RuO2 (space group P42/mnm), Sb substituting for Ru, 1 in 8 | revPBE | N(E) within ~0.4 eV of E$_{F}$: 0.579 states/eV per atom
Mn2AlB2 MAB phase (space group Cmmm), (100) surface, 8.6 Å film | DFT (PBEsol) | N(E) within ~0.2 eV of E$_{F}$: 0.645 states/eV per atom | spin polarisation near the Fermi level: 11.82 % | max. atomic spin moment m$_{s}$: 2.445 μ_B
Si(110) slab, slab thickness 7.7 Å, H-passivated | DFT (PBEsol) | electron affinity χ: 3.62 eV
GeBiSbSe4, Sn substituting for Sb in a sheet, 1 in 4 | DFT (PBE) (remark: doubtful) | WF: 5.44 eV
4H-Ag(0001) slab (space group P6$_{3}$/mmc, No. 194), 16.3-Å-thick slab | PW91 | specific surface energy: 0.90 J/m2 [measured: Ag (Fm-3m): mean surface energy 1.1 J/m² (at the melting point)]
spinel CdAl$_{2}$O$_{4}$, neutral aluminum vacancy, 28-atom simulation cell | DFT (PBE) | average outward movement of the atoms coordinating the defect site: 0.271 Å | max. displacement of host atoms: 0.336 Å
AlBN2 (space group Cm), O substituting for N (site 5 of 6), 1 in 18 | rev-vdW-DF2 (remark: doubtful) | M$_{tot}$ per cell: 0.333 μ_B | max. atomic spin moment m$_{s}$: 0.032 μ_B
trigonal Pd$_{2}$AuSn$_{2}$ (space group P3m1, No. 156), indium replacing tin (6-fold site), site fraction 1/12 | PET-OMAD-S (machine-learned potential) | substitutional energy: -0.04 eV
orthorhombic RhTe$_{2}$ (space group Pnnm, No. 58) | PET-OMAD-S (machine-learned potential) | volume per atom: 23.6 Å³/atom [measured: RhTe2 (Pa-3): volume 22.27 Å³/atom (diffraction)]
rhombohedral In$_{2}$NP(11-20) slab (space group R3m, No. 160), 5.7-Å-thick slab | DFT (PBEsol) | average distance from each atom to its closest neighbor: 2.213 Å | vertical distance between the film's topmost and bottommost nuclei: 4.675 Å | minimum atomic pair distance r$_{min}$: 2.071 Å
Nb2AlC MAX phase (space group P63/mmc), neutral Nb interstitial, 32-atom cell | DFT (PBE) | max. displacement of host atoms: 1.771 Å
monoclinic ordered In$_{0.5}$Ga$_{0.5}$AlO$_{3}$ (space group Cm, No. 8) | DFT (PBEsol) | density: 5.123 g/cm^3 | average distance from each atom to its closest neighbor: 1.850 Å | lattice parameter along the a axis: 12.32 Å | b lattice parameter: 3.069 Å | c-axis lattice parameter: 5.894 Å | angle β between the conventional lattice vectors a and c: 103.3 °